Calculated properties

Task: estimate the r2SCAN+SOC result for a (11-20) slab of CsZnAs (P-6m2, hexagonal) (film thickness 10.6 Å).
Answer: electron affinity (EA) 2.0 eV

Task: estimate the BLYP result for a (11-20) slab of CaHg2 (P6/mmm, hexagonal) (film thickness 9.8 Å) (remark: doubtful).
Answer: electronic density of states near the Fermi level (within about 0.2 eV) 0.608 states/eV per atom

Q: What does EAM (force field) give for MgNi2Cu3 (R-3m) (remark: doubtful: it relaxed to a cell whose proportions differ from the given one's by over 8%; without LO-TO splitting)?
A: The top zone-centre optical mode is 364 1/cm.

Q: What does r2SCAN meta-GGA give for SiC (Amm2)?
A: The E_form is 0.1 eV/atom.
Experimentally, SiC (3C, F-43m) has a formation enthalpy of -62.7 kJ/mol (298 K).

Q: What does DFT (PBEsol) give for MgLiCuSiSTe3 (P1, triclinic)?
A: The incompressibility is 44 GPa.

Task: estimate the DFT (PBEsol) result for a neutral vacant W site in ZrTiW2Si8 (C222, orthorhombic) (24 atoms per supercell, pure elements as reference).
Answer: defect formation energy 2.6 eV

Task: estimate the HSE12s result for La2ZnIrO6 (P21/c).
Answer: highest spin magnetic moment among all atomic sites 0.611 μ_B
Measurements on it find an ordered moment of 0.87 μB (monoclinic double perovskite, for Ir, 1.8 K, neutron powder diffraction).

Q: What does DFT (PBEsol) give for the (100) surface of BaAg2SnS2Se2 (C2) (8.2 Å film)?
A: The surface energy per unit area is 0.3 J/m².

Task: estimate the r2SCAN meta-GGA result for a (100) slab of CoAuCu4Sn6 (C2/m, monoclinic) (film thickness 6.2 Å).
Answer: work function φ 4.4 eV

Task: estimate the r2SCAN meta-GGA result for V3Au2 (I4/mmm, tetragonal).
Answer: electronic density of states near the Fermi level (within about 0.4 eV) 0.752 states/eV per atom

Q: What does SOGGA give for a neutral O vacancy (site 4 of 4) in Mg2CuAs2O8 (P-1) (26-atom cell)?
A: The net spin magnetization integrated over the cell is 2 μ_B and the highest spin magnetic moment among all atomic sites is 0.598 μ_B.

Task: estimate the HSE06 hybrid DFT result for Tl2Cu2HfSe4 (C2/m, monoclinic).
Answer: E_form -0.8 eV/atom

Task: estimate the SOGGA result for a (001) slab of LaPd2Au (Pmma, orthorhombic) (film thickness 13.7 Å) (remark: doubtful: it includes the strain energy of another functional's geometry).
Answer: surface energy per unit area 1.1 J/m²

Task: estimate the HSE06 hybrid DFT result for a (100) slab of BaMg2As2 (I4/mmm, tetragonal) (film thickness 12.9 Å).
Answer: electron affinity (EA) 3.2 eV

Task: estimate the r2SCAN meta-GGA result for Fe substituting for Ni (site 3 of 4) in Sc2Ni9Ga (P4/mmm) (1 in 36).
Answer: substitution energy 0.7 eV

Task: estimate the rVV10 result for Pb on the Sb site (site 2 of 3) in Ge2BiSb3Te8 (Cm, monoclinic) (substitution level 1/9).
Answer: substitution energy -0.3 eV

Task: estimate the HSE06 hybrid DFT result for Co2ZrGe2 (I4/mmm).
Answer: electronic density of states near the Fermi level (within about 0.2 eV) 0.339 states/eV per atom

Task: estimate the HSE06 hybrid DFT result for a neutral vacant Si site (next to 1 Ge, 4 Si, 3 Ta and 2 Ti) in Ti2Ta2Ge3Si5 (C2, monoclinic) (24 atoms per supercell, pure elements as reference) (remark: doubtful: it includes the strain energy of another functional's geometry).
Answer: defect formation energy 2.2 eV

Q: What does HSE06+D3(BJ) give for P on the Se site (site 5 of 5) in Ga5Al3Te3Se5 (P3m1, trigonal) (substitution level 1/15) (remark: doubtful: it includes the strain energy of another functional's geometry)?
A: The substitution energy is 1.7 eV.

Task: estimate the r2SCAN+SOC result for a (100) slab of SrPd2Sb (Pnma, orthorhombic) (film thickness 3.9 Å) (remark: doubtful: it includes the strain energy of another functional's geometry).
Answer: surface energy per unit area 0.9 J/m²

Task: estimate the HSE06 hybrid DFT result for a (010) slab of TlGeI3 (Pnma, orthorhombic) (film thickness 6.5 Å).
Answer: ionization energy 6.4 eV

Task: estimate the PET-OMat-S (machine-learned potential) result for TaNb3C2 (Pmc2_1, orthorhombic).
Answer: G_VRH 103.8 GPa, isotropic Young's modulus in the Voigt–Reuss–Hill (VRH) scheme 271.2 GPa, highest Γ-point phonon frequency of the simulation cell 639.6 1/cm, energy relative to the composition-weighted average of Nb2C and Ta2C in their Pnma forms 3.507 meV atom⁻¹, Poisson's ratio (Voigt–Reuss–Hill average) 0.306 and longitudinal wave speed cL in a polycrystal 6.276 km s⁻¹

Task: estimate the OFR2 result for a (10-10) surface slab of Cu7Zn2 (ca. 12 Å thick, outermost copper exchanged for nickel).
Answer: electronic density of states near the Fermi level (within about 0.2 eV) 0.425 states/eV per atom

Q: What does r2SCAN meta-GGA give for a neutral vacant S site in Zr6MnS2 (P31m, trigonal) (27 atoms per supercell) (remark: doubtful)?
A: The net spin magnetization integrated over the cell is 4.242 μ_B.

Task: estimate the DFT (PBEsol) result for Mg3Y2Co2 (Cmmm, orthorhombic).
Answer: incompressibility 51 GPa

Task: estimate the PET-OMat-S (machine-learned potential) result for MgCN2 (I-42d, tetragonal).
Answer: volume per atom 14 Å³/atom

Task: estimate the r2SCAN meta-GGA result for a (0001) slab of hcp Er (film thickness 8.6 Å) (remark: doubtful).
Answer: magnetic moment per atom 3.4 μ_B/atom

Q: What does OFR2 give for a neutral Sc-on-Pt antisite (site 2 of 2) in Sc5Pt4Ga (P4/mmm, tetragonal) (40 atoms per supercell)?
A: The electronic density of states near the Fermi level (within about 0.4 eV) is 0.622 states/eV per atom.

Task: estimate the DFT (PBEsol) result for a (100) slab of SrGeV2O8 (C2/m, monoclinic) (film thickness 8.4 Å).
Answer: ionization energy 6.5 eV

Task: estimate the r2SCAN meta-GGA result for Hf substituting for Mo (site 3 of 3) in Ta6WMo5 (C2/m) (1 in 10).
Answer: electronic density of states near the Fermi level (within about 0.4 eV) 0.790 states/eV per atom

Q: What does PET-OMat-S (machine-learned potential) give for Ni5AuInCo (Immm)?
A: The energy relative to the composition-weighted average of Ni5AuIn2 and Ni5AuCo2 in their I4/mmm forms is 52.62 meV atom⁻¹.

Task: estimate the DFT (PBEsol) result for Ga on the Zn site (site 5 of 7) in CdZn7Te8 (P3m1, trigonal) (substitution level 1/21).
Answer: calculated largest Eg near the Fermi energy 0.588 eV and calculated gap between the highest occupied and lowest unoccupied levels 0.000 eV